DFT results

[r²SCAN+rVV10] orthorhombic Zr2Co2Zn (Immm, #71): formation energy per atom = -0.27 eV atom⁻¹
[r²SCANh] orthorhombic LaTa3O9 (Pnma, #62): formation energy per atom = -3.33 eV atom⁻¹
[r²SCAN] tetragonal Zn3BeS4 (I-42m, #121): formation energy per atom = -1.03 eV atom⁻¹
[r²SCAN] orthorhombic FeNiAl5 (Amm2, #38): formation energy per atom = -0.32 eV atom⁻¹
[r²SCAN] orthorhombic Zr3Sn4Sb2 (C222, #21): formation energy per atom = -0.49 eV atom⁻¹
[r²SCAN+U] rhombohedral terbium orthoferrite (R-3, #148): formation energy per atom = -2.73 eV atom⁻¹; vs measured: TbFeO3 (Pnma): formation enthalpy = -1384 kJ/mol (compiled experimental thermochemistry)
[r²SCAN] tetragonal Ca2PtO4 (I4/mmm, #139): formation energy per atom = -2.01 eV atom⁻¹
[r²SCAN] monoclinic Y2GaN3 (C2/c, #15): formation energy per atom = -1.35 eV atom⁻¹
[HSE] monoclinic Na2PO3 (C2/m, #12): formation energy per atom = -2.18 eV atom⁻¹
[optB86b-vdW] orthorhombic RbLiO (Pnma, #62): formation energy per atom = -1.53 eV atom⁻¹
[HSE] tetragonal ordered Mg0.4Zn0.6Se0.2S0.8 (I-4m2, #119): formation energy per atom = -1.16 eV atom⁻¹
[r²SCAN] orthorhombic TaFeP (Pnma, #62): formation energy per atom = -0.73 eV atom⁻¹
[r²SCAN] calcite-type GaBO3 (R-3c): formation energy per atom = -2.34 eV atom⁻¹
[HSE] orthorhombic Hf2ZrN4 (Cmcm, #63): formation energy per atom = -1.71 eV atom⁻¹
[r²SCAN+rVV10] tetragonal LiZn3Se4 (I-42m, #121): formation energy per atom = -0.78 eV atom⁻¹
[r²SCAN+rVV10] cubic Ti8C3N4 (P4332, #212): formation energy per atom = -1.61 eV atom⁻¹
[r²SCANh] rhombohedral ordered PbSe0.5S0.5 (R-3m, #166): formation energy per atom = -0.67 eV atom⁻¹
[r²SCAN] TcNi2 (Immm): formation energy per atom = 0.02 eV atom⁻¹
[r²SCAN] hexagonal ZrNbHgC (P63mc, #186): formation energy per atom = -0.56 eV atom⁻¹
[r²SCAN+rVV10] cubic AgTe3 (Im-3m, #229): formation energy per atom = -0.02 eV atom⁻¹
[HSE] PbTi3O7 (P21/m): formation energy per atom = -2.84 eV atom⁻¹
[r²SCAN+U] Ni5(SO3)4Br2 (P-1): formation energy per atom = -1.21 eV atom⁻¹
[r²SCAN] tetragonal Rb2CdGeTe4 (I-42m, #121): formation energy per atom = -0.74 eV atom⁻¹
[r²SCAN] orthorhombic BiSbTe3 (Pnma, #62): formation energy per atom = -0.16 eV atom⁻¹